First-principles data

crystal  symmetry  case  method  remark  volume per atom [Å^3/atom]  experiment
MgSbF<sub>5</sub>  P2<sub>1</sub>/c, no. 14  (010)-plane biaxial strain: +0.8%  LDA  -  13.2  -
PrNi<sub>2</sub>Sb<sub>2</sub>  I4/mmm, no. 139  -  MACE-MPA-0 (machine-learned potential)  not the ground state  20.6  -
rhombohedral TmCo12B6  R-3m  -  PBE  -  9.8  -
MnFe<sub>2</sub>  Fmmm, no. 69  (001)-plane biaxial strain: -4.5%  PBEsol  -  10.1  -
Na<sub>2</sub>HCl  R-3m, no. 166  (0001)-plane biaxial strain: +1%  revTPSS  -  18.9  -
BaSrZr2O6  R3m  -  MACE-MPA-0 (machine-learned potential)  -  15.1  -
zinc-blende NiO  F-43m  -  rSCAN  -  10.9  NiO (Fm-3m): volume 9.12 Å³/atom (diffraction)
PdNiSi2  P21/m  +1.5% biaxial strain in the (001) plane  PW91  -  14.0  -
TiWO<sub>4</sub>  Cmmm, no. 65  (001)-plane biaxial strain: +2.4%  CHGNet 0.3.0 (machine-learned potential)  doubtful: it relaxed to a cell whose proportions differ from the given one's by over 8%  11.8  -
AgI (silver iodide)  P6<sub>3</sub>mc, no. 186  P63mc symmetry prior to optimization  vdW-DF  -  36.9  AgI (P6mm): volume 34.45 Å³/atom (diffraction)
Cu<sub>2</sub>GaScO<sub>4</sub>  P-3m1, no. 164  -  PBE  -  12.3  -
TaN  P63/mmc  -3% biaxial strain in the (0001) plane  optB88-vdW  -  10.3  unstrained TaN (P63/mmc): volume 9.89 Å³/atom (diffraction)
anti-NiAs-type niobium nitride  -  (10-10)-plane biaxial strain: -2%  SCAN  -  10.3  unstrained NbN (P63/mmc): volume 10.55 Å³/atom (diffraction)
Hf<sub>2</sub>ZrNbN<sub>4</sub>  Cmmm, no. 65  -3% [001] uniaxial strain  r²SCAN  -  11.3  -
delta-hafnium nitride  -  -  r²SCAN  -  11.6  volume 11.53 Å³/atom (diffraction)
BiSbSe<sub>2</sub>Te  R3m, no. 160  (0001)-plane biaxial strain: -1.5%  r2SCAN+D3(BJ)  -  29.3  -